compound; symmetry; system; experiment; functional; result
Y2GeI2; R-3m; sheet, 3 layers; -; LDA; electron affinity 4.67 eV
In2S3; R-3c; -; In2S3 (β, tetragonal, spinel type, I41/amd): smallest direct gap = 2.03 eV; GGA-PBE; computed smallest direct gap 0.501 eV
HInO2; Pmn2_1, no. 31; neutral V(O) (site 2 of 2), 32 atoms per supercell; HInO2 (Pmn21): optical gap = 3.7 eV (at an unstated temperature, by diffuse reflectance, on a powder); r²SCAN+D3(BJ)-ATM; "computed largest energy gap near the Fermi level 2.052 eV; computed energy gap between occupied and unoccupied states 2.052 eV"
gallium arsenide (GaAs); -; (110) slab, approx. thickness 10 Å, Sb instead of the outermost As; -; PBE+D3; computed smallest direct gap 0.632 eV